MnP-type NiGe(100) surface, thickness t = 5.4 Å; DFT (LDA) (remark: doubtful: it includes the strain energy of another functional's geometry); surface energy 1.99 J/m²
BaHCl, (100) surface slab, ≈9 Å thick, Ba → Pb substitution at the outermost Ba sites; DFT-PBEsol; E<sub>vac</sub> − E<sub>CBM</sub> 2.86 eV
NbCo2SbS2 (Pmn21), (100) surface, 3.6 Å film; DFT-PBEsol; nearest-neighbor distance averaged over all atoms 2.230 Å; vertical distance between the film's topmost and bottommost nuclei 2.916 Å; shortest interatomic distance d<sub>min</sub> 2.150 Å
BN (P-6m2), S substituting for N (site 2 of 2), 1 in 18; r2SCAN+rVV10; cell parameter a 2.508 Å; lattice constant c 7.311 Å; average distance from the impurity site to the 3 nearest atoms 1.877 Å; volumetric strain based on volume per atom 13.79 %
zinc blende CdS; r2SCAN+D3(BJ); average volume per atom 24.9 Å3/atom [measured: volume = 24.81 Å³/atom (diffraction)]
orthorhombic indium gallium arsenide (In<sub>2</sub>GaAs<sub>3</sub>) (No. 44), (100) slab, thickness t = 8.4 Å; PBE+D3; ionisation energy 4.88 eV
rhombohedral lutetium aluminum oxide (LuAl<sub>3</sub>O<sub>6</sub>) (No. 146), neutral point defect V<sub>Al</sub> (site 2 of 3), 40-atom supercell; WC; calculated largest E<sub>g</sub> near the Fermi energy 4.981 eV; calculated occupied-unoccupied gap 0.201 eV
zinc blende HgTe; DFT-r2SCAN; average volume per atom 35.6 Å3/atom [measured: volume = 33.85 Å³/atom (diffraction)]
tetragonal BaZnAsF(100) surface (No. 129), thickness t = 8.4 Å; DFT-HSE06; calculated E<sub>g</sub>^dir 1.781 eV
tetragonal PbTiO3 (P4mm), Nb substituting for Ti, under +2% of biaxial strain in the (001) plane, 1 in 8; DFT-PBEsol (remark: doubtful); total spin moment m<sub>s</sub> of the cell 0.103 μ_B; maximum local spin moment 0.009 μ_B
orthorhombic Cd<sub>2</sub>HgZnS<sub>2</sub>Se<sub>2</sub> (No. 39); PBE0 (remark: doubtful: it includes the strain energy of another functional's geometry); energy relative to the composition-weighted average of Cd<sub>3</sub>ZnS<sub>2</sub>Se<sub>2</sub> and Hg<sub>3</sub>ZnS<sub>2</sub>Se<sub>2</sub> in their Pmm2 forms -2.962 meV per atom
rhombohedral Au<sub>6</sub>Cu intermetallic (No. 166), (11-20) slab, thickness t = 5.8 Å; DFT-PBEsol; work function φ 4.91 eV
BSb, (110) surface slab, thickness: approx. 8 Å; DFT-HSE06; ionisation energy 5.24 eV
Bi<sub>2</sub>Sb<sub>2</sub>S<sub>3</sub>Te<sub>3</sub>, point defect Ti<sub>Sb</sub> (6-fold site) in a sheet, 1/4 substitution; DFT-PBE (remark: doubtful); total spin moment m<sub>s</sub> of the cell 1 μ_B
zirconium titanium tin sulfide (ZrTiSn<sub>2</sub>S<sub>8</sub>), isolated sheet; DFT (LDA); work function φ 6.55 eV
rhombohedral GaBNSb(11-20) surface (No. 160), thickness t = 5.2 Å; DFT-PBEsol; work function φ 4.55 eV
ordered GeTe<sub>0.75</sub>Se<sub>0.25</sub>, isolated sheet; DFT-PBE; E<sub>form</sub> -0.07 eV per atom
rhombohedral indium scandium gallium oxide (In<sub>2</sub>ScGaO<sub>6</sub>) (No. 146); DFT-r2SCAN; E<sub>form</sub> -2.37 eV per atom
rhombohedral magnesium nickel oxide (MgNiO<sub>2</sub>) (No. 166); revTPSS; maximum local spin moment 1.587 μ_B
theta-Al<sub>2</sub>O<sub>3</sub>(100) surface, thickness t = 11.6 Å; DFT-r2SCAN; E<sub>vac</sub> − E<sub>CBM</sub> 1.94 eV [measured: Al2O3 (amorphous): electron affinity = 3 eV]
β-MoB2 (R-3m), neutral Mo vacancy, 24-atom cell; DFT-PBEsol; mean outward displacement of first-shell atoms from the defect site -0.033 Å; largest displacement of a host atom 0.063 Å
cubic calcium lead fluoride (Ca<sub>3</sub>PbF<sub>8</sub>) (No. 221), point defect Cl<sub>F</sub>, 1/16 substitution; PBEsol+D3(BJ) (remark: doubtful: it includes the strain energy of another functional's geometry); energy of substitution 3.17 eV
trigonal tantalum niobium nitride (TaNbN) (No. 157), point defect As<sub>N</sub> (site 1 of 2), 1/9 substitution; SCAN; density of states N(E) averaged over approximately E<sub>F</sub> ± 0.4 eV 0.416 states/eV per atom
Mg2ZnO3 (Immm), under +1.5% of biaxial strain in the (001) plane ({110} on the underlying cubic axes); DFT-HSE06; calculated largest E<sub>g</sub> near the Fermi energy 4.571 eV; calculated occupied-unoccupied gap 4.571 eV